Computed values

GGA-PBE run on Co2NiGe6 in P-3m1, no. 164 (remark: doubtful) finished: density of states within about 0.2 eV of the Fermi level = 0.277 states/eV per atom
PET-OMat-S (machine-learned potential) run on Mn2PI in P-6m2, no. 187 (remark: not the ground state) finished: lowest optical phonon at the zone centre (negative if imaginary) = 59.43 cm⁻¹
GGA-PBE run on Ca2TiSnO6 in P4/mmm (remark: doubtful: it includes the strain energy of another functional's geometry) finished: formation energy = -2.58 eV/atom
r²SCAN run on TaAl in P4/mmm, no. 123 finished: volume = 16.6 Å³/atom
DFT-LDA run on SrHfH6 in C2/m, no. 12 finished: lattice constant a = 6.652 Å, lattice constant b = 3.294 Å, lattice constant c = 6.778 Å, density = 6.892 g/cm³, mean distance to the nearest neighbour = 2.004 Å, β of the conventional cell = 118.0 °
GGA-PBEsol run on InGaP2 in P3m1 (remark: without LO-TO splitting) finished: highest zone-center phonon frequency = 353 cm-1; vs experiment: InGaP2 (alloy, F-43m): highest zone-centre phonon = 372 cm⁻¹ (infrared transmission)
r2SCAN+rVV10 run on Ga4TeSe2S in P3m1 finished: theoretical band gap = 1.07 eV
r2SCAN+rVV10 run on WMoS3Se in P3m1 (remark: doubtful: it includes the strain energy of another functional's geometry) finished: formation energy = -0.92 eV/atom
rVV10 run on MnCoNiGe in F-43m, no. 216 finished: formation energy = -0.12 eV/atom
MS2 run on BiAsSeTe2 in R3m, no. 160 (remark: doubtful: it includes the strain energy of another functional's geometry) finished: formation energy = -0.14 eV/atom
GGA-PBEsol run on ZrSiO4 in I41/amd, -0.75% uniaxial strain along [001] finished: mean transverse strain = 0.237 %
GGA-PBE run on Hf2P in P-62m, no. 189 finished: density of states within about 0.2 eV of the Fermi level = 0.684 states/eV per atom
HSE06@PBE run on orthorhombic MgSiN2 in Pna21 finished: theoretical band gap = 5.49 eV; vs experiment: band gap = 5.6 eV (X-ray emission and absorption)
rVV10 run on ordered Ba0.5Sr0.5TiO3 in Pm, no. 6, +2.4% (100) biaxial strain finished: mean electron effective mass = 0.63 m_e
r²SCAN run on B3 aluminum monophosphide, under biaxial strain of +1.6% in the (001) plane, other dimensions fixed (remark: without LO-TO splitting) finished: highest zone-center phonon frequency = 424 cm-1; vs experiment: unstrained AlP (F-43m): zone-centre TO phonon = 54.6 meV, or 440 cm⁻¹ (300 K)
PBE+U run on Na2Ti2VO7 in P21/m, no. 11 finished: lattice constant a = 8.527 Å, lattice constant b = 3.839 Å, lattice constant c = 9.258 Å, β of the conventional cell = 100.5 °